DFT results

| Compound | Space group | System | Functional | Remark | top zone-centre optical mode [cm-1] | expt. |
|---|---|---|---|---|---|---|
| SnSi3O8 | C2 | - | rigid-ion Morse (force field) | without LO-TO splitting | 1057 | - |
| BaCaTi2O6 | Amm2 | - | PBE | without LO-TO splitting | 724 | - |
| SiGe | R-3m | - | PET-OMat-S (machine-learned potential) | without LO-TO splitting | 458 | Si0.5Ge0.5 (diamond-type random alloy, Fd-3m): highest zone-centre phonon 490 cm⁻¹ (film, 300 K, Raman scattering) |
| BAs | P63/mmc | +4.5% uniaxial strain along [11-20], other dimensions held | rev-vdW-DF2 | without LO-TO splitting | 765 | unstrained BAs (zinc blende, F-43m): highest zone-centre phonon 697.7 cm⁻¹ (single crystal, Raman spectroscopy) |
| W2Se3S | - | sheet | PBE | without LO-TO splitting | 385 | - |
| Pr2SnPb2 | P4/mbm | - | PET-OMat-S (machine-learned potential) | without LO-TO splitting | 140 | - |
| Ga4N3P | Amm2 | - | PET-OMat-S (machine-learned potential) | without LO-TO splitting | 572 | - |
| SbNi2AlO6 | R3 | - | PET-OMat-S (machine-learned potential) | without LO-TO splitting | 694 | - |
| Sc2GeSiO7 | Cm | - | rigid-ion Morse (force field) | without LO-TO splitting | 1041 | - |
| Na3BiO4 | Cmmm | -2.4% (001) biaxial strain | PET-OMat-S (machine-learned potential) | without LO-TO splitting | 546 | - |
| ScCuOTe | Pmm2 | - | PBE | without LO-TO splitting | 399 | - |
| Zr2N2O | I4/mmm | - | PET-MAD-S 1.6 (machine-learned potential) | without LO-TO splitting | 732 | - |
| GaIn6P7 | R3m | - | PBEsol | without LO-TO splitting | 357 | - |
| B4 magnesium monoxide | - | at the lattice parameters of ZnO | PBEsol | without LO-TO splitting | 533 | unstrained MgO (rocksalt, Fm-3m): highest zone-centre phonon 396 cm⁻¹ (single crystal, 300 K, infrared spectroscopic ellipsometry) |
| CSi9 | I-4 | - | SevenNet-0 (machine-learned potential) | without LO-TO splitting | 582 | - |
| zinc-blende indium monoarsenide | F-43m | +2.4% (111) biaxial strain | r²SCAN+D3(BJ) | without LO-TO splitting | 210 | unstrained InAs (F-43m): highest zone-centre phonon 216.3 cm⁻¹ (Raman line scan) |
| TaNbC2 | R-3m | - | PBEsol | without LO-TO splitting | 675 | - |
| Sr2OF2 | Cmmm | - | PBEsol | without LO-TO splitting | 511 | - |
| CaZnCl4 | - | atomically thin sheet | MACE-MPA-0 (machine-learned potential) | without LO-TO splitting | 280 | - |
| TiPt2Se6 | P-3m1 | - | GFN1-xTB (tight binding) | without LO-TO splitting | 237 | - |
| hcp Au | P63/mmc | -0.5% biaxial strain in the (11-20) plane | optB88-vdW | without LO-TO splitting | 147 | - |
| HfPd | Cmcm | on the lattice of HfAl | r²SCAN | without LO-TO splitting | 178 | - |
| tetragonal perovskite barium metatitanate | - | +0.5% (100) biaxial strain | PBEsol | without LO-TO splitting | 525 | unstrained BaTiO3 (tetragonal perovskite, P4mm): highest zone-centre phonon 520 cm⁻¹ (powder, 300 K, Raman spectroscopy) |
| B19′ NiTi | - | -1.5% (010) biaxial strain | PBE | without LO-TO splitting | 249 | - |